{"formula": "Sm2SeS2", "sg": "No. 71", "xc": "HSE06 hybrid DFT", "remark": "4f levels left out", "calculated band gap [eV]": 2.6}
{"formula": "BaLaCuSe3", "sg": "Pnma", "xc": "r²SCAN+rVV10", "calculated band gap [eV]": 1.4}
{"formula": "Zr2Ir3Si4", "sg": "No. 64", "xc": "DFT (PBEsol)", "calculated band gap [eV]": 0.0}
{"formula": "Ca7ZnF16", "sg": "No. 216", "case": "non-spin-polarized", "xc": "PBE0", "calculated band gap [eV]": 9.4}
{"formula": "Hf2Ta2C3", "sg": "No. 12", "xc": "r2SCAN meta-GGA", "calculated band gap [eV]": 0.0}
{"formula": "RhAsPo", "sg": "No. 198", "xc": "HSE06 hybrid DFT", "calculated band gap [eV]": 0.5}
{"formula": "Zr5Se8", "sg": "Cm", "xc": "r²SCAN+D4", "calculated band gap [eV]": 0.0}
{"formula": "SrAgP", "sg": "No. 194", "xc": "an optimally tuned hybrid with spin-orbit coupling", "calculated band gap [eV]": 0.8}
{"formula": "BaCuScS3", "sg": "No. 63", "xc": "HSE06 hybrid DFT", "calculated band gap [eV]": 1.8, "experiment": "optical gap 2.06 eV (at an unstated temperature, by diffuse reflectance, on a powder)"}
{"formula": "RbFeMo2O8", "sg": "No. 147", "xc": "r²SCAN+U+rVV10", "calculated band gap [eV]": 3.0}
{"formula": "Cd24ZnBe7Se32", "sg": "No. 215", "xc": "HSE06 hybrid DFT", "calculated band gap [eV]": 2.1}
{"formula": "BaAs2Se4", "sg": "No. 14", "xc": "r²SCAN+rVV10", "calculated band gap [eV]": 1.3}
{"formula": "Cd2GeO4", "sg": "No. 62", "xc": "HSE06 hybrid DFT", "calculated band gap [eV]": 3.1, "experiment": "optical gap 3.15 eV (taken as an indirect transition, at an unstated temperature, from photoelectrolysis spectra)"}
{"formula": "CaAl2O4", "sg": "No. 91", "xc": "HSE06 hybrid DFT", "calculated band gap [eV]": 6.0}
{"formula": "Sn2O3", "sg": "No. 148", "xc": "HSE06 hybrid DFT", "calculated band gap [eV]": 3.3}
{"formula": "NaInW2O8", "sg": "No. 13", "xc": "HSE06 hybrid DFT", "calculated band gap [eV]": 4.8}
{"formula": "Ag8Hf3Sn(PO4)8", "sg": "No. 2", "xc": "r²SCANh", "calculated band gap [eV]": 4.1}
{"formula": "Mg4CdTe5", "sg": "No. 82", "xc": "DD-RSH-CAM with spin-orbit coupling", "calculated band gap [eV]": 3.2}
{"formula": "Mg8CoPd40Sb7", "sg": "No. 139", "xc": "r2SCAN meta-GGA", "calculated band gap [eV]": 0.0}
{"formula": "Li2Mn3I8", "sg": "No. 166", "xc": "HSE06 hybrid DFT", "calculated band gap [eV]": 3.6}
{"formula": "Bi2Te3", "sg": "No. 12", "xc": "HSE06 hybrid DFT", "calculated band gap [eV]": 0.5, "experiment": "Bi2Te3 (Sb2Te3 type): band gap 0.13 eV (single crystal, 290 K, indirect, nearly intrinsic crystal, optical transmission)"}
{"formula": "Mg2(PO4)Cl", "sg": "Pna21", "xc": "HSE06 hybrid DFT", "calculated band gap [eV]": 7.0}
{"formula": "Ca4Al2Si2O11", "sg": "No. 5", "xc": "r2SCAN meta-GGA", "calculated band gap [eV]": 5.6}
{"formula": "Ag2CuPSe4", "sg": "No. 82", "xc": "HSE06 hybrid DFT", "calculated band gap [eV]": 1.3}
{"formula": "GaAl2As3", "sg": "No. 9", "xc": "HSE06 hybrid DFT", "calculated band gap [eV]": 2.1}
{"formula": "BaZn2(PO4)2", "sg": "No. 14", "xc": "r2SCAN meta-GGA", "calculated band gap [eV]": 4.8}
{"formula": "SrHg7Zn8S16", "sg": "No. 1", "xc": "r²SCANh", "calculated band gap [eV]": 1.6}
{"formula": "SrSbO2Cl", "sg": "No. 63", "xc": "r²SCAN+rVV10", "calculated band gap [eV]": 3.6}
{"formula": "AgInMo2O8", "sg": "No. 15", "xc": "HSE06 hybrid DFT", "calculated band gap [eV]": 4.4, "experiment": "AgInMo2O8 (phase not stated): optical gap 2.25 eV (powder, nanostructure, hydrothermal nanosheets, from absorption edge, UV-vis diffuse reflectance)"}
{"formula": "AgIn2AsS2", "sg": "No. 119", "xc": "G0W0 with spin-orbit coupling", "calculated band gap [eV]": 0.7}
{"formula": "NaBa3O", "sg": "No. 38", "xc": "r2SCAN meta-GGA", "calculated band gap [eV]": 0.0}
{"formula": "Ti3W", "sg": "No. 123", "xc": "r2SCAN meta-GGA", "calculated band gap [eV]": 0.0}